compound & space group & case & method & remark & result & experimental value \\
\hline
SnO & - & freestanding sheet, -2% in-plane biaxial strain & PBEsol & - & ionization potential 5.64 eV & - \\
Al5P4As & Imm2 & - & SevenNet-l3i5 (machine-learned potential) & without LO-TO splitting & highest-frequency Γ mode without LO–TO splitting 407 1/cm & - \\
3C-AlN & - & -2% equibiaxial strain in (111) & PW91 & - & ε(0) 8.2 & AlN (F-43m): static permittivity = 8.07 (film, from the ellipsometric dielectric function) \\
MgCdZn2O4 & Pm & - & r2SCAN+D3(BJ) & doubtful: it includes the strain energy of another functional's geometry & E_f -1.85 eV per atom & - \\
TaWMo₂P₄ & Pmm2 & - & PET-OMAD-S (machine-learned potential) & - & average volume per atom 14.5 Å^3/atom & - \\
PbTiO₃ & R3m & - & mBJ & - & calculated energy gap 2.58 eV & - \\
W₄Se₇S & Cm & [001]–[010] shear strain: +2.25% & PBE+D3(BJ) & - & average nearest-neighbor distance 2.497 Å; shortest Se–neighbor distance in the first coordination shell 2.525 Å; maximum distance from Se to its first-shell neighbors 2.548 Å & - \\
GeSi₂ & I4̄m2 & - & GW (G0W0 from PBE) & - & calculated energy gap 1.00 eV & - \\
Sn₂S₃Se & P3m1 & - & LDA & - & calculated energy gap 0.68 eV & - \\
Ge3Si2C3 & P3m1 & - & PBE & - & length of lattice vector a 3.382 Å; c 11.36 Å; density ρ 4.578 g/cm3; average nearest-neighbor distance 1.972 Å & - \\
Co₃NiSi₈ & Cmmm & - & PW91 & - & density of states N(E) averaged over approximately EF ± 0.4 eV 0.270 states/eV per atom & - \\
K6PAs & P-6m2 & - & PBE & - & E_f -0.28 eV per atom & - \\